Calculated properties

| Formula | Symmetry | experiment | Functional | Theoretical band-gap energy [eV] |
|---|---|---|---|---|
| monoclinic Cr1 Li1 Rb1 Te3 | #11 | - | HSE | 0.00 |
| orthorhombic Cr1 Mn1 O4 V1 | #74 | - | HSE | 2.64 |
| rhombohedral K1 O8 P2 Tc1 | #148 | - | r²SCAN | 0.00 |
| orthorhombic Ca1 Cs1 Ga1 S3 | #63 | - | HSE | 3.06 |
| trigonal F6 Sn1 Tl2 | #164 | - | HSE | 5.49 |
| cubic Ca1 Eu1 H6 Re1 | #216 | - | r²SCAN | 0.07 |
| tetragonal Cu2 K2 S4 Ti1 | #132 | band gap 2.04 eV (optical absorption) | HSE | 2.62 |
| tetragonal PtS (platinum monosulfide) | #131 | band gap 0.64 eV (thermal gap) | HSE | 1.66 |
| monoclinic Br6 Cu1 Mn1 Rb1 | #5 | - | HSE | 1.30 |
| monoclinic As2 Li1 O7 Y1 | #5 | - | r²SCAN | 4.58 |
| TaHS | P-3m1 | - | HSE | 0.00 |
| rhombohedral ordered Mg0.75Zn0.25Cl2 | #166 | - | HSE | 5.92 |
| monoclinic Ca1 Co4 Ga2 Y2 | #12 | - | r²SCAN | 0.00 |
| TiPd2Au2 | C2/m | - | r²SCAN | 0.00 |
| orthorhombic Ag3 F8 Sb1 | #21 | - | HSE | 2.96 |
| cubic Ca6 S8 Zr1 | #225 | - | HSE | 3.08 |
| monoclinic Ag2 Li1 S4 U1 | #10 | - | HSE | 1.04 |
| MnCr2Se2S2 | F-43m | - | r²SCAN | 0.97 |
| trigonal F6 Li1 Na1 Sn1 | #163 | - | HSE | 7.92 |
| tetragonal As2 Bi1 Zr5 | #140 | - | r²SCAN | 0.00 |
| Na3Mn3VSe8 | R-3m | - | HSE | 0.00 |
| monoclinic Co1 O6 Si2 Zn1 | #15 | - | HSE | 4.58 |
| RbBe2PH2 | Cmcm | - | HSE | 3.28 |
| hexagonal C1 O4 Pu1 | #194 | - | HSE | 3.26 |